Calculated properties

barium magnesium silicide BaMg2Si2 (I4/mmm)
functional: r2SCAN
bulk modulus: 53 GPa

zinc scandium nitride Zn3ScN3 (P-3m1)
functional: r2SCAN
formation energy: -0.6 eV/atom

PbGa8O12F4 (C2/m)
functional: rev-vdW-DF2
density: 5.90 g/cm³
energy above competing phases: 87 meV/atom

Co-Ni-Al compound Co3Ni2Al5 (R-3m), (11-20) surface
functional: PET-MAD
adsorption energy of whole N2 by a learned potential, which relaxed the structures: -0.34 eV

potassium iridium hydride K3Ir2H9 (R-3c), (01-12) surface
functional: G₀W₀@r2SCAN, with the vacuum from r2SCAN
ionisation energy by G0W0 at the most stable face: 5.54 eV
electron affinity by G0W0: 0.78 eV

Er5TlGa2 (I4/mcm)
functional: r2SCAN
shear modulus: 43 GPa
Young's modulus: 105 GPa

La3Bi5O8I4Cl4 (Cmm2), point defect Pb_Bi
functional: the study of a defect (r2SCAN+rVV10, against HSE06's band edges, with one trapped carrier's self-interaction removed)
defect's formation energy in mid-gap, under the growth that favours it: 0.26 eV

(CO2)(TeF6) (R-3)
functional: r2SCAN+rVV10
hole self-trapping energy: 0.39 eV
depth of the self-trapped hole's level: 0.74 eV

Si39C41 (Pm)
functional: r2SCAN
formation energy: -0.3 eV/atom

HgSb2O6 (P-31m)
functional: r2SCAN+rVV10
density: 7.58 g/cm³
cohesive energy: 3.90 eV/atom

RbCu2VSe2S2 (Ama2)
functional: r2SCAN
density: 4.18 g/cm³
energy above competing phases: -1 meV/atom
cohesive energy: 3.94 eV/atom

silver aluminum molybdenum fluoride Ag8Al7MoF32 (P-1)
functional: r2SCAN
volume: 12 Å³/atom

Ru8Al3Ge4Si3 (R-3m)
functional: r2SCAN
formation energy: -0.4 eV/atom

RaBa14Bi6In6UO42 (R-3)
functional: r2SCANh
formation energy: -2.3 eV/atom

K6Li4Ba5Mg5H30 (P1)
functional: r2SCAN
volume: 14 Å³/atom

beryllium rhodium iodide Be3Rh2I12 (P622)
functional: HSE06
calculated band gap: 2.3 eV

α-GaAsO4(01-12) surface
functional: r2SCAN
remark: on (01−12), O next to Ga, H to O
energy of H2O's fragments side by side in the try's functional: -0.58 eV

titanium molybdenum boride TiMo2B2 (P4/mbm), (211) surface
functional: r2SCAN
work function: 4.0 eV

vanadium nickel boride VNiB3 (Cmcm)
functional: r2SCAN
bulk modulus: 287 GPa

lanthanum molybdenum oxide La4Mo3O12 (P-1)
functional: r2SCAN+U
volume: 13 Å³/atom

Bi2AsS2 (C2/m)
functional: HSE06
calculated band gap: 0.7 eV

Ni3V2O8 (P4332)
functional: r2SCAN+U
bulk modulus: 135 GPa
lab value: Ni3V2O8 (Cmce): bulk modulus 143 GPa (powder, high-pressure X-ray diffraction to 7.6 GPa)

platinum hafnium nitride Pt2Hf7N6 (R-3m)
functional: r2SCAN
shear modulus: 105 GPa
Young's modulus: 274 GPa

silver cobalt oxide Ag2Co2O7 (Fd-3m)
functional: r2SCAN
density: 6.67 g/cm³
energy above competing phases: 165 meV/atom
cohesive energy: 3.76 eV/atom
states at Fermi level: 0.48 per eV per atom

Na4MgNiTi2O8 (P4/mmm)
functional: r2SCAN+U
largest atomic moment: 1.68 μB
magnetisation: 0.00 T
lead of parallel spins over the best other order: -68 meV per magnetic atom

RbTa16Si4Te16 (P4/m)
functional: r2SCAN+rVV10
formation energy: -0.6 eV/atom

barium strontium copper antimonide Ba3Sr3CuSb2 (P-62m), (11-20) surface
functional: r2SCAN
surface energy: 0.5 J/m2

yttrium scandium oxide Y3ScO6 (Ia-3)
functional: r2SCAN
volume: 14 Å³/atom

MgPt2O4(OH)F (P63/m)
functional: HSE06
calculated least direct gap: 3.60 eV

CsTa2WTeSe3S2 (Amm2)
functional: r2SCAN
bulk modulus: 35 GPa

Ca3Fe2Si3O12 garnet
functional: r2SCAN+U
formation energy: -3.0 eV/atom
lab value: formation enthalpy -5775 kJ/mol (andradite, 298 K)

nickel germanide NiGe2 (Pnnm), (101) surface, non-spin-polarized
functional: r2SCAN
work function: 4.6 eV